DFT results

Task: estimate the HSE result for Mg₂CdHgSe₄ (space group Pm, #6) (using the Mg₂CdHgTe₄ cell parameters).
Answer: calculated band gap 1.37 eV

Task: estimate the GGA-PBEsol result for Hf₃PbO₈ (space group Immm, #71).
Answer: static permittivity 26.3

Experimentally, unstrained NiFe (P4/mmm) has a volume of 11.49 Å³/atom (diffraction).
Task: estimate the EAM (force field) result for tetrataenite (NiFe) (+1.5% [100] uniaxial strain).
Answer: volume 10.4 Å³/atom

Q: What does rVV10 give for Zr2TiS3H3Br3 (space group Cm)?
A: The energy of formation is -1.26 eV/atom.

Q: What does HSE give for Ga2AlBSb4 (space group P3m1)?
A: The calculated band gap is 0.00 eV.

Q: What does GGA-PBEsol give for Li2GeO3 (space group P212121) (remark: doubtful)?
A: The hole mass (harmonic mean over directions) is 5.543 m_e.

Task: estimate the DFT-LDA result for FePb₂ (space group P4₂/mnm, #136) (remark: not the ground state).
Answer: density of states within about 0.2 eV of the Fermi level 1.345 states/eV per atom, spin polarisation near the Fermi level -54.39 % and largest spin moment on one atom 2.344 μB

Q: What does PET-OMAD-S (machine-learned potential) give for AgCuHgSiSe4 (space group I-4)?
A: The bulk modulus is 61 GPa.

Q: What does HSE give for RbAlPH (space group P6₃mc, #186)?
A: The calculated band gap is 2.97 eV.

Q: What does BEEF-vdW give for Hg₄Se₃Te (space group R3m, #160)?
A: The lowest optical phonon at the zone centre (negative if imaginary) is 14.19 cm⁻¹.

Q: What does r²SCAN give for Zr₂Co₂Ag (space group Immm, #71) (remark: without LO-TO splitting)?
A: The top optical phonon is 305 cm-1.

In experiments on unstrained BaZrO3 (cubic perovskite, Pm-3m), the highest zone-centre phonon is 516 cm⁻¹ (single crystal, infrared reflectivity with Kramers-Kronig analysis).
Q: What does GGA-PBEsol give for BaZrO3 (space group I4/mcm) (+1.5% biaxial strain in the (001) plane) (remark: without LO-TO splitting)?
A: The top optical phonon is 778 cm-1.